Q: What does PBEsol give for rocksalt strontium sulfide (+1.5% equibiaxial strain in (001), other strain components zero)?
A: The calculated smallest direct gap is 2.817 eV.
Measurements on unstrained SrS (NaCl structure, Fm-3m) find a smallest direct gap of 4.83 eV (2 K, at X).

Task: estimate the GW (G0W0@PBE) result for Ga2AlP2As [P3m1].
Answer: calculated smallest direct gap 2.222 eV

Task: estimate the PW91 result for CaC2-I [I4/mmm] (+1.5% uniaxial strain along [110]).
Answer: calculated smallest direct gap 2.397 eV

Q: What does GW (G0W0@PBE) give for hexagonal gallium nitride (P = 12 GPa)?
A: The calculated smallest direct gap is 3.565 eV.
In experiments on GaN (hexagonal, P63mc) at ambient pressure, the band gap is 3.4 eV.

Q: What does PBEsol give for anti-La2O3-type Mg3Sb2 (ε_biax = -3% in the (0001) plane)?
A: The calculated smallest direct gap is 1.421 eV.

Task: estimate the HSE06@PBE result for hexagonal lanthanum oxide (P = 2 GPa).
Answer: calculated smallest direct gap 5.795 eV
When La2O3 (C-form, Ia-3) is measured, the optical gap is 5.6 eV (film, onset of strong absorption, UV absorption edge).

Task: estimate the GW (G0W0@PBE) result for rocksalt magnesium oxide (under +4.5% shear between [001] and [110]).
Answer: calculated smallest direct gap 6.954 eV
Measurements on unstrained MgO (Fm-3m) find a band gap of 7.7 eV (direct, optical).

Task: estimate the HSE06@PBE result for 3C-silicon carbide [F-43m] (+2.4% uniaxial deformation along [110]).
Answer: calculated smallest direct gap 5.544 eV
In the lab, unstrained SiC (3C, F-43m) shows a smallest direct gap of 5.8 eV (X5v-X1c critical point transition, assigned with band calculation, reflectivity).

Task: estimate the HSEsol result for beryllium telluride [F-43m] (P = 2 GPa).
Answer: calculated smallest direct gap 4.443 eV
Experiment gives BeTe (zinc blende, F-43m) at ambient pressure a smallest direct gap of 4.1 eV (300 K, optical reflection).

Task: estimate the HSE06@PBE result for K2MgF4 [I4/mmm].
Answer: calculated smallest direct gap 9.045 eV

Task: estimate the GW (G0W0@PBE) result for C [Fd-3m] (at 15 GPa).
Answer: calculated smallest direct gap 7.482 eV
Experiment gives C (diamond, Fd-3m) at ambient pressure a smallest direct gap of 7.4 eV (single crystal, 300 K, type IIa, optical).

Task: estimate the PBEsol result for zincblende gallium antimonide (P = 0.5 GPa) (remark: doubtful: the gap is so narrow that the bands may be crossed or inverted).
Answer: calculated smallest direct gap 0.097 eV
In experiments on GaSb (cubic, F-43m) at ambient pressure, the band gap is 0.7 eV (300 K).

Q: What does GW (G0W0@PBEsol) give for lithium zinc phosphide [F-43m]?
A: The calculated smallest direct gap is 2.375 eV.

Task: estimate the revPBE result for zincblende copper(I) bromide.
Answer: calculated smallest direct gap 0.585 eV
Experiment gives it a band gap of 3.1 eV (zincblende, low-temperature data where available).

Task: estimate the PBEsol result for boron nitride [F-43m].
Answer: calculated smallest direct gap 8.800 eV
In the lab, BN (hexagonal (layered), P63/mmc) shows a smallest direct gap of 6.42 eV (film, 300 K, photocurrent excitation spectroscopy).

Q: What does GW (G0W0@PBE) give for α-rhombohedral boron (ε_biax = -3% in the (0001) plane)?
A: The calculated smallest direct gap is 1.664 eV.
When B (amorphous) is measured, the smallest direct gap is 2.08 eV (298 K, onset of direct absorption, tentative assignment, 0.37 um film, optical absorption).